Simulation summary

M-type GdTaO4 | PBEsol | optical dielectric constant 4.91 | ε_0 − ε_∞ 15.5 | refractive index n 2.22 | optical anisotropy Δn 0.133 | reflectivity below the band gap 0.143 | electronic polarizability 10.1 Å³ per formula unit
Ruddlesden-Popper K3Zn2F7 | r2SCAN | optical dielectric constant 2.16 | ε_0 − ε_∞ 5.30 | refractive index n 1.47 | optical anisotropy Δn 0.007 | reflectivity below the band gap 0.036 | electronic polarizability 11.5 Å³ per formula unit
La2MgVO6 (space group R-3) | r²SCAN+U and HSE06 (remark: has imaginary modes) | optical dielectric constant 4.71 | refractive index n 2.17 | optical anisotropy Δn 0.040 | reflectivity below the band gap 0.136 | electronic polarizability 15.7 Å³ per formula unit | maximum polar-mode LO frequency ω_LO 712 1/cm
CdMoTeO6 (space group P-421m) | r²SCAN and r²SCAN+rVV10 | optical dielectric constant 4.52 | ε_0 − ε_∞ 18.5 | refractive index n 2.13 | optical anisotropy Δn 0.224 | reflectivity below the band gap 0.130 | electronic polarizability 16.0 Å³ per formula unit [lab value: size of the birefringence 0.2219 (at 1546.7 nm, optically negative, ordinary less extraordinary index)]